Simulation summary

ZrWMoN2 (space group Cc); GGA-PBEsol; volume 12.0 Å³ per atom
BaAu8Zn4 (space group C2/m); r²SCAN; density of states within about 0.4 eV of the Fermi level 0.281 states/eV per atom
Ni3Sn2Sb2 (space group Cm), (010) surface, 6.0 Å film; r2SCAN+rVV10; density of states within about 0.2 eV of the Fermi level 0.568 states/eV per atom
MnCu2Ga3 (space group P4/mmm); HSE; density of states within about 0.4 eV of the Fermi level 0.225 states/eV per atom; spin polarisation near the Fermi level 11.06 %; largest spin moment on one atom 3.571 μB
AlB2-type TiB2, Re_Ti center, 1 in 8; r2SCAN+SOC; substitution energy 3.38 eV
NbW2Mo5 (space group I4/mmm), neutral V_Nb center, 32-atom cell; HSE12; density of states within about 0.4 eV of the Fermi level 0.437 states/eV per atom
SnTeS4, neutral Te_S center (next to 1 Sn and 2 Te) in a sheet, 36-atom cell; r²SCAN (remark: doubtful); electron affinity 5.15 eV
Rb2CdF2Cl2 (100) (space group I4/mmm), 4.6 Å film; HSE; ionization energy 7.31 eV
In2Si2O7 (space group C2/m); r²SCAN; lattice constant a 6.650 Å; lattice constant b 8.634 Å; lattice constant c 4.711 Å; vs observed: a = 6.626, b = 8.604, c = 4.707 Å (single crystal, 300 K, single-crystal X-ray diffraction, on the paper's own axes)
MgScZr2 (space group P4mm), (110) surface, 6.7 Å film; MVS; density of states within about 0.2 eV of the Fermi level 1.193 states/eV per atom
Hf3Mo2Pd (space group Cmmm), neutral Mo-on-Pd antisite, 24-atom cell; GGA-PBEsol; density of states within about 0.4 eV of the Fermi level 1.077 states/eV per atom
Cs2TeI4 (space group I4/mmm), (101) surface, 6.4 Å film; r2SCAN+D3(BJ)-ATM; ionization energy 5.21 eV
Mg2Hg2ZnS5 (space group Cm), neutral Hg_S center (next to 1 Hg and 3 Mg), 30-atom cell, from the pure elements; MACE-MPA-0 (machine-learned potential); formation energy 3.04 eV
CsBiO2 (space group C2/c), Pb_Bi center, 1 in 8; r2SCAN+rVV10; net spin moment of the cell 1 μB; largest spin moment on one atom 0.181 μB
Y2CuS2Te2O14 (space group P-1); GGA-PBEsol; magnetic moment 0.05 μB per atom
TiSi4TaC6 (space group P3m1), neutral Ti vacancy, 48-atom cell; GGA-PBEsol; density of states within about 0.4 eV of the Fermi level 0.226 states/eV per atom